First-principles data

* W2GeSi3 (P21/m), Al substituting for Ge, 1 in 4: PBEsol mean density of states in a window of roughly ±0.4 eV centred on EF 0.215 states/eV per atom
* ZrS₂Br₂, neutral vacancy on the sulfur sublattice (VS) (site 1 of 2) in a sheet, 30-site supercell, all Δμ = 0 relative to the elemental phases: HSE06 formation energy 0.3 eV
* TiVCN (R3m, No. 160), phosphorus substituting for nitrogen (P_N) (next to 6 Ti), 1-in-8 replacement: r²SCAN+D3(BJ) energy of substitution 4.4 eV
* In₃PAs₂ (P3̄m1, No. 164), neutral interstitial arsenic (Asᵢ), 24-atom supercell: LDA (remark: doubtful: a label or description may not fit the structure that was computed) mean density of states in a window of roughly ±0.4 eV centred on EF 0.391 states/eV per atom
* Cs₂Sr₂AsBi (P4mm, No. 99), germanium substituting for bismuth (GeBi), 1-in-4 replacement: HSE06 (remark: doubtful) calculated width of the largest electronic gap close to EF 0.634 eV, calculated energy gap between occupied and unoccupied states 0.634 eV
* Pd2In3 (P-3m1), Ni substituting for In (6-fold site), 1 in 18: MACE-MPA-0 (machine-learned potential) energy of substitution 1.3 eV
* cubic BiRb₃ (110) surface, 12.6 Å thin film: PBEsol γ_surf 0.2 J m⁻²
* ZnBeTe₂ (I4̄2d, No. 122): PET-OMAD-S+D3(BJ) (machine-learned potential) bulk modulus B0 59 GPa
* TaVO5 (P4/n), (100) surface, 10.2 Å film: PBEsol (remark: doubtful: the cell's symmetry or starting geometry may have kept it from a lower structure) electron affinity χ 5.7 eV
* AgCs₃O (P6₃/mmc, No. 194): LDA CBM effective mass 0.58 m_e
* NbTlOBr₄ (C2, No. 5): SCAN+rVV10 calculated direct band gap 1.641 eV
* Na2TiF6 (P-31m): PBEsol mean atomic volume 13 Å3/atom [experiment: Na2TiF6 (P-3m1): volume 13.93 Å³/atom (diffraction)]
* ZrSn2SSe5 (Cm): LDA (remark: doubtful: it includes the strain energy of another functional's geometry) formation energy per atom -0.7 eV per atom
* Ge3Si6C (Imm2), neutral Ge vacancy (site 3 of 3), 50-atom cell, from the pure elements: HSE06 (remark: doubtful: it includes the strain energy of another functional's geometry) formation energy 2.3 eV
* Sn₃NiSr (I4mm, No. 107): vdW-DF3-opt2 mean density of states in a window of roughly ±0.4 eV centred on EF 0.363 states/eV per atom
* AgAuCl4, Mg substituting for Ag in a sheet, 1 in 6: r2SCAN electron work function 6.0 eV
* Zr3N2 (Immm), (010) surface, 9.0 Å film: PBEsol electron work function 3.1 eV
* BiCuAgSr₂As (Cm, No. 8): r2SCAN formation energy per atom -0.8 eV per atom
* Ti2SiSb3 (P-4m2): r²SCAN+rVV10 mean density of states in a window of roughly ±0.4 eV centred on EF 0.375 states/eV per atom
* CrRbC₂O₆ (R3̄, No. 148), neutral vacancy on the chromium sublattice (VCr), 40-atom supercell: r²SCAN+rVV10 total spin moment per cell 6 μ_B, maximum local spin moment 2.113 μ_B
* AlV₆Ge (Pm3̄, No. 200): PBEsol+DMFT long-time d-shell moment in the paramagnet (maximum over sites) 0.402 μ_B, maximum equal-time d-shell moment 1.919 μ_B
* AuRbCsP (Amm2, No. 38), germanium substituting for phosphorus (GeP) (6-fold site), 1-in-8 replacement: r2SCAN calculated width of the largest electronic gap close to EF 0.476 eV, calculated energy gap between occupied and unoccupied states 0.476 eV
* CeCs₂I₆ (111) surface (Fm3̄m, No. 225), 6.8 Å thin film: HSEsol calculated direct band gap 2.031 eV
* Ca6CuPtAu (P312): PET-MAD-S 1.6 (machine-learned potential) bulk modulus B0 31 GPa
* LaMg₂As₂, (101̄1) slab, ≈10-Å-thick layer with the outermost As substituted by P, indices in the ordered crystal's lattice basis: PBEsol electron work function 4.2 eV
* VTiO₄ (P2₁/m, No. 11): PBEsol+DMFT calculated energy gap 0.8 eV
* Cd2HgZn2S5 (Cm): PET-OMat-S (machine-learned potential) bulk modulus B0 58 GPa
* YAlO3, (010) film, about 11 Å thick (on the ordered crystal's own axes), with Se for the outermost O: vdW-DF3-opt1 E_vac − E_VBM 5.5 eV
* Sr₂Ba₅ (112̄0) surface (R3̄m, No. 166), 10.2 Å thin film: HSE06 calculated energy gap 0.0 eV
* Hf2FePtSb2 (I-42d): r2SCAN mean atomic volume 20 Å3/atom
* RhMnLaGe₂ (I4̄m2, No. 119), neutral antisite manganese on the rhodium sublattice (MnRh), 30-site supercell, all Δμ = 0 relative to the elemental phases: PBEsol formation energy 1.2 eV
* HgSbTeI (Cm), (010) surface, 4.2 Å film: HISS E_vac − E_VBM 5.8 eV